{"formula": "NaHF2", "sg": "R-3m", "measured": "highest zone-centre phonon = 1500 cm⁻¹ (A2u, HF2 asymmetric stretch, broad band, vibrational and neutron spectroscopy)", "xc": "PET-OMAD-S (machine-learned potential)", "remark": "without LO-TO splitting", "highest zone-center phonon [cm⁻¹]": 1715}
{"formula": "AlB2N2P", "sg": "P3m1", "case": "ε_biax = +0.75% in the (0001) plane", "xc": "PBEsol", "remark": "without LO-TO splitting", "highest zone-center phonon [cm⁻¹]": 1040}
{"formula": "NiAs-type VP", "sg": "P63/mmc", "xc": "PET-OMAD-S (machine-learned potential)", "remark": "without LO-TO splitting", "highest zone-center phonon [cm⁻¹]": 413}
{"formula": "YCo2Si2", "sg": "I4/mmm", "xc": "PBEsol", "remark": "without LO-TO splitting", "highest zone-center phonon [cm⁻¹]": 416}
{"formula": "BAlSb2", "sg": "R3m", "xc": "PBEsol", "remark": "without LO-TO splitting", "highest zone-center phonon [cm⁻¹]": 548}
{"formula": "AlB2-type yttrium diboride", "sg": "P6/mmm", "xc": "PBEsol", "remark": "without LO-TO splitting", "highest zone-center phonon [cm⁻¹]": 626}
{"formula": "LaMg2Ge2", "sg": "P-3m1", "xc": "MACE-MPA-0 (machine-learned potential)", "remark": "without LO-TO splitting", "highest zone-center phonon [cm⁻¹]": 203}
{"formula": "LaAl2As2", "sg": "P-3m1", "xc": "PET-OMat-S (machine-learned potential)", "remark": "without LO-TO splitting", "highest zone-center phonon [cm⁻¹]": 287}
{"formula": "C15 ZrW2", "xc": "PET-OMat-S (machine-learned potential)", "remark": "without LO-TO splitting", "highest zone-center phonon [cm⁻¹]": 257}
{"formula": "B20 TcSi", "xc": "PBEsol", "remark": "without LO-TO splitting", "highest zone-center phonon [cm⁻¹]": 439}
{"formula": "Rh3Ag", "sg": "P4/mmm", "xc": "r2SCAN", "remark": "without LO-TO splitting", "highest zone-center phonon [cm⁻¹]": 245}
{"formula": "rock-salt TiN", "sg": "Fm-3m", "case": "-2.4% uniaxial strain along [110]", "xc": "r2SCAN", "remark": "without LO-TO splitting", "highest zone-center phonon [cm⁻¹]": 552}
{"formula": "TiMoC", "sg": "I41md", "xc": "PET-OMat-S (machine-learned potential)", "remark": "without LO-TO splitting", "highest zone-center phonon [cm⁻¹]": 671}
{"formula": "calcite-type zinc(II) carbonate", "measured": "highest zone-centre phonon = 1408 cm⁻¹ (powder, Raman)", "xc": "PBEsol", "remark": "without LO-TO splitting", "highest zone-center phonon [cm⁻¹]": 1404}
{"formula": "AuPd2In", "sg": "P-3m1", "xc": "r2SCAN", "remark": "without LO-TO splitting", "highest zone-center phonon [cm⁻¹]": 215}
{"formula": "2H-metallic silver", "xc": "PET-MAD-S 1.6 (machine-learned potential)", "remark": "without LO-TO splitting", "highest zone-center phonon [cm⁻¹]": 160}
{"formula": "calcium carbodiimide", "sg": "R-3m", "measured": "highest zone-centre phonon = 2031 cm⁻¹ (powder, IR absorption)", "xc": "PET-MAD-S 1.6 (machine-learned potential)", "remark": "without LO-TO splitting", "highest zone-center phonon [cm⁻¹]": 1994}
{"formula": "rock salt strontium monotelluride", "case": "ε_biax = +1.6% in the (001) plane", "xc": "PBEsol", "remark": "without LO-TO splitting", "highest zone-center phonon [cm⁻¹]": 125}
{"formula": "HgZnSe2", "sg": "P3m1", "xc": "PBEsol", "remark": "without LO-TO splitting", "highest zone-center phonon [cm⁻¹]": 207}
{"formula": "NaAg2", "sg": "Fd-3m", "xc": "LDA", "remark": "without LO-TO splitting", "highest zone-center phonon [cm⁻¹]": 240}
{"formula": "t-zirconium oxide", "case": "ε_biax = +1% in the (001) plane", "measured": "unstrained ZrO2 (tetragonal, P42/nmc): highest zone-centre phonon = 648 cm⁻¹ (powder, Raman spectroscopy)", "xc": "PBEsol", "remark": "without LO-TO splitting", "highest zone-center phonon [cm⁻¹]": 635}
{"formula": "B2AsSb", "sg": "P-4m2", "case": "ε_biax = +1.2% in the (001) plane", "xc": "PET-MAD-S 1.6 (machine-learned potential)", "remark": "without LO-TO splitting", "highest zone-center phonon [cm⁻¹]": 684}
{"formula": "KF", "sg": "Fm-3m", "measured": "highest zone-centre phonon = 185.8 cm⁻¹", "xc": "PBE", "remark": "without LO-TO splitting", "highest zone-center phonon [cm⁻¹]": 168}
{"formula": "magnesium monosulfide", "sg": "P6_3mc", "measured": "MgS (Fm-3m): highest zone-centre phonon = 240 cm⁻¹ (infrared spectroscopy)", "xc": "PBEsol", "remark": "without LO-TO splitting", "highest zone-center phonon [cm⁻¹]": 394}